At the r2SCAN meta-GGA level, Ti<sub>3</sub>Ge (P4<sub>2</sub>/n) (treated as non-magnetic) shows a ΔH<sub>f</sub> of -0.5 eV/atom. According to r2SCAN meta-GGA, In<sub>2</sub>ZnGeN<sub>4</sub> (Pmn2<sub>1</sub>) has a ΔH<sub>f</sub> of -0.2 eV/atom. At the r2SCAN+rVV10 level, Pb<sub>5</sub>S<sub>2</sub>Br<sub>6</sub> (C2/m) shows a ΔH<sub>f</sub> of -0.9 eV/atom. When ZrPd (Cm) is measured, the formation enthalpy is -122.6 kJ/mol (high-temperature mixing calorimetry at 1400 K). At the r2SCAN meta-GGA level, B2 ZrPd (Pm-3m) shows a ΔH<sub>f</sub> of -0.6 eV/atom. According to r2SCAN+rVV10, IrFeSb4C6O6F26 (P1, #1) has a ΔH<sub>f</sub> of -1.9 eV/atom. At the r2SCAN+U level, ZrMn<sub>7</sub>Li<sub>16</sub>Te<sub>8</sub>O<sub>48</sub> (R3) shows a ΔH<sub>f</sub> of -1.8 eV/atom. According to revTPSS, Al<sub>5</sub>Pd<sub>6</sub> (Immm) has a ΔH<sub>f</sub> of -0.8 eV/atom. According to rev-vdW-DF2, SnNaCs (P-3m1) has a ΔH<sub>f</sub> of -0.2 eV/atom. According to HSE06 hybrid DFT, CdTi(BO3)2 (R-3) has a ΔH<sub>f</sub> of -2.5 eV/atom. At the r2SCAN+rVV10 level, CuCeRbTe<sub>4</sub> (P4/nmm) shows a ΔH<sub>f</sub> of -1.0 eV/atom. At the r2SCAN meta-GGA level, Ga<sub>7</sub>YN<sub>8</sub> (Cm) shows a ΔH<sub>f</sub> of -0.7 eV/atom. Experimentally, WO2 (P21/c) has a formation enthalpy of -1.95 eV/atom (298 K). According to r2SCAN+U, monoclinic WO<sub>2</sub> (P2<sub>1</sub>/c) has a ΔH<sub>f</sub> of -2.0 eV/atom. At the r2SCAN+rVV10 level, Sc<sub>3</sub>CaNaTe<sub>6</sub> (C2) shows a ΔH<sub>f</sub> of -1.5 eV/atom. At the r2SCAN meta-GGA level, Ag<sub>2</sub>Sr (Imma) shows a ΔH<sub>f</sub> of -0.3 eV/atom. According to r2SCAN meta-GGA, Zr<sub>8</sub>Mg (I4/mmm) has a ΔH<sub>f</sub> of 0.1 eV/atom. At the r2SCAN+rVV10 level, Ga<sub>2</sub>AgAsSe<sub>2</sub> (I-4m2) shows a ΔH<sub>f</sub> of -0.5 eV/atom.